crystal & space group & system & functional & remark & result & measured \\
\hline
Ge$_{2}$Pt$_{7}$Zr & I4/mmm & (100) slab, film 4.0 angstroms in thickness & PBEsol & - & average DOS within approximately ±0.2 eV of the Fermi level 0.629 states/eV per atom & - \\
SSe$_{3}$Zn$_{4}$ & Amm2 & Al$_\text{Zn}$ center (next to 4 Se), 1/16 substitution & r²SCAN & - & cell parameter a 3.985 Å; lattice parameter b 7.953 Å; c-axis length 11.24 Å; mean dopant-site bond length (CN = 4) 2.411 Å; relative variation of the volume per atom 1.647 % & - \\
PPt$_{3}$Y & Pm & neutral V$_\text{Pt}$ center (9-fold site), 30 atoms per supercell, pure elements as reference & HSE06 & doubtful: it includes the strain energy of another functional's geometry & E$_{f}$ 2.1 eV & - \\
CdHg4Te5 & Imm2 & - & Stillinger-Weber (force field) & without LO-TO splitting & highest-frequency Γ mode without LO–TO splitting 192 cm^-1 & Hg0.8Cd0.2Te (alloy, F-43m): highest zone-centre phonon = 152 cm⁻¹ (film, 300 K, far-infrared reflectivity) \\
MoS$_{8}$TiV$_{2}$ & Pmm2 & neutral Mo$_\text{V}$ center (site 1 of 2), supercell of 24 atoms & PBEsol+DMFT & - & maximum long-time d-shell magnetic moment in the paramagnetic phase 0.602 μ_B; largest unscreened (instantaneous) d-shell local moment 1.839 μ_B & - \\
spinel Mg$_{2}$O$_{4}$V & - & Ag$_\text{V}$ center, 1/4 substitution & HISS & doubtful & net magnetic moment of the simulation cell (spin only) 2 μ_B & - \\
LaNNiSi & P4/nmm & O$_\text{N}$ center, 1/8 substitution & r²SCAN & - & energy of substitution -2.6 eV & - \\
Cu$_{3}$NbS$_{3}$Se & R3m & P$_\text{Se}$ center, 1/4 substitution & rev-vdW-DF2 & doubtful: it includes the strain energy of another functional's geometry & energy of substitution 1.6 eV & - \\
alpha-WB & I41/amd & (100) surface, 4.7 Å film & PET-MAD-S 1.6 (machine-learned potential) & - & γ$_{surf}$ 3.8 J m-2 & - \\
AuPd$_{2}$SbSn & P3m1 & Al$_\text{Sn}$ center, 1/6 substitution & PBEsol & - & energy of substitution -0.7 eV & - \\
FH$_{3}$K$_{4}$ & Pm$\bar{3}$m & neutral V$_\text{H}$ center, 32 atoms per supercell, pure elements as reference & r²SCAN & - & E$_{f}$ 1.2 eV & - \\
ZrGe (zirconium monogermanide) & Cmcm & (010) slab, film 5.0 angstroms in thickness & r2SCAN+SOC & - & average DOS within approximately ±0.2 eV of the Fermi level 0.459 states/eV per atom & - \\
Sc2Ti2SiGe & Imma & - & PET-OMAD-S (machine-learned potential) & - & G$_{VRH}$ 54.75 GPa; polycrystalline Young's modulus (Hill) 137.3 GPa; highest Γ-point phonon frequency of the simulation cell 319.3 cm^-1; ScTiSi–ScTiGe mixing energy (P4/nmm endmembers as reference) 1.014 meV per atom; VRH Poisson's ratio 0.254; isotropic aggregate V$_{P}$ 6.098 km s⁻¹ & - \\
HgZnSe2 & P3m1 & neutral Se vacancy (site 6 of 8), 48-atom cell & r²SCAN & - & mean outward relaxation of the nearest neighbours around the defect -0.047 Å; greatest distance moved by any host atom 1.742 Å & - \\
orthorhombic InS & Pnnm & Ir substituting for In, 1 in 16 & HSE06 & doubtful: it includes the strain energy of another functional's geometry & energy of substitution 1.6 eV & - \\
CaBi2O4 & Fdd2 & - & HSE12s & - & computed energy band gap 2.1 eV & - \\
AsBa$_{2}$OPZn$_{2}$ & Cm & (010) slab, film 6.1 angstroms in thickness & GAM & - & ionization energy 3.6 eV & - \\
Ag$_{2}$BiMg$_{2}$Sb & Imma & - & HISS & - & average DOS within approximately ±0.4 eV of the Fermi level 0.118 states/eV per atom & - \\
NiS$_{6}$Ta$_{2}$ & C2/m & ultrathin sheet, 2-layer & BEEF-vdW & - & computed energy band gap 0.0 eV & - \\
BaSb$_{2}$Th & R$\bar{3}$m & - & PBEsol & - & C44 39.15 GPa; VRH Poisson's ratio 0.269; isotropic aggregate V$_{P}$ 3.467 km s⁻¹; S-wave velocity of the polycrystalline material 1.950 km s⁻¹; Debye temperature (elastic) 195.1 K & - \\
Ag$_{2}$Ca$_{3}$ & P4/mbm & (101) slab, film 11.4 angstroms in thickness & HSE06 & - & average DOS within approximately ±0.2 eV of the Fermi level 0.569 states/eV per atom & - \\
In$_{6}$LaY$_{2}$ & P6/mmm & neutral V$_\text{Y}$ center, supercell of 27 atoms & HSE06 & - & average DOS within approximately ±0.4 eV of the Fermi level 0.447 states/eV per atom & - \\
BiFeO3 & R-3 & - & PBEsol+DMFT & - & maximum long-time d-shell magnetic moment in the paramagnetic phase 4.672 μ_B; largest unscreened (instantaneous) d-shell local moment 4.704 μ_B & - \\
Au$_{3}$Sb$_{2}$ & - & film with its surfaces parallel to the (0001) planes, ~8 Å thick & HISS & doubtful: the k-mesh, or the interpolation on it, may be too coarse & E$_{vac}$ − E$_{F}$ 4.1 eV & - \\